DFT results

Li$_{12}$Zr$_{26}$N$_{39}$ in P$\bar{3}$; DFT-r2SCAN; D$_{calc}$: 5.37 g cm⁻³; formation energy with respect to competing phases: 76 meV/atom; atomisation energy per atom: 6.22 eV/atom; DOS(E$_{F}$): 0.17 per eV per atom
NaPdF$_{3}$ in Pnma; DFT-HSE06; theoretical E$_{g}$: 3.1 eV
InGaSb$_{2}$ in Pmc2$_{1}$; r²SCAN+rVV10; ΔE$_{f}$: -0.2 eV/atom
Ag$_{2}$Ta$_{4}$O$_{11}$ in R$\bar{3}$c; r²SCANh; cell volume per atom: 12 Å^3/atom
AlMo$_{4}$N$_{6}$ in P$\bar{3}$1m; DFT-r2SCAN; theoretical minimum direct energy gap: 0.13 eV
Cs$_{2}$Cu$_{2}$ThS$_{4}$ in C2/m, elements: metals; DFT-HSE06; lowest antisite pair formation energy: 2.58 eV
K2W4O13 in P-3; DFT-r2SCAN; incompressibility: 93 GPa
Zr$_{5}$H$_{4}$S$_{2}$ in I4/mmm; DFT-r2SCAN; ΔE$_{f}$: -1.0 eV/atom
RbGa6Ge in P-3m1; r²SCAN+rVV10; cell volume per atom: 26 Å^3/atom
Lu2Al2S2F7 in I4/mmm, (110) surface; DFT-r2SCAN; workfunction: 3.9 eV
Mn$_{4}$Rh$_{3}$Te$_{4}$ in I$\bar{4}$2m; DFT-r2SCAN; cell volume per atom: 20 Å^3/atom
NdTaO4 in P21/c; DFT-r2SCAN; cell volume per atom: 13 Å^3/atom; vs measured: NdTaO4 (C2/c): volume = 13.06 Å³/atom (diffraction)
CaBe2N2 in I4/mcm; DFT-r2SCAN; shear modulus G: 70 GPa; elastic modulus: 176 GPa
ZnGa$_{2}$GeAs$_{4}$ in P$\bar{4}$2c; r²SCAN+rVV10; theoretical E$_{g}$: 0.5 eV
Au$_{5}$Bi$_{2}$Sb$_{4}$ in C2/c, (001)-oriented surface; r²SCAN+D4; surface energy: 0.6 J m⁻²
BaMg$_{30}$B$_{42}$ in P$\bar{6}$2m; DFT-r2SCAN; magnetization M: 0.0 μB per atom
Ag4Zn4Sn3O12 in R3m; DFT-HSE06; theoretical E$_{g}$: 1.8 eV
ZnIn2As2Te in P3m1; r²SCAN+rVV10; cell volume per atom: 28 Å^3/atom
LiNi$_{2}$H$_{3}$ in I4/mmm; DFT-HSE06; theoretical E$_{g}$: 0.0 eV
HgCd$_{3}$Ta$_{4}$O$_{14}$ in R$\bar{3}$m; DFT-HSE06; ΔE$_{f}$: -2.3 eV/atom
Tb$_{5}$Ag$_{2}$Sb in Fmmm; r²SCAN+rVV10; ΔE$_{f}$: -0.5 eV/atom
Ta$_{2}$SbO$_{6}$F$_{3}$ in I222; DFT-r2SCAN; mean surface energy of the equilibrium morphology: 0.43 J m⁻²; area fraction of the dominant facet family in the Wulff shape: 54 %; flatness of the Wulff construction: 1.05; elongation of the equilibrium crystal shape: 3.39; equilibrium morphology sphericity: 0.76; formation energy ΔE$_{f}$ for a 5 nm crystallite: -2.672 eV/atom
β-Mg$_{3}$As$_{2}$ in P$\bar{3}$m1; DFT-r2SCAN; shear modulus G: 26 GPa; elastic modulus: 69 GPa
Cs$_{2}$Ba$_{2}$Mn$_{3}$TeO$_{12}$ in P$\bar{3}$m1; r²SCAN+U; maximum local moment m$_{max}$: 2.55 μ_B; saturation magnetization: 0.00 T; FM stabilisation energy against the most favourable competing order: -98 meV per magnetic atom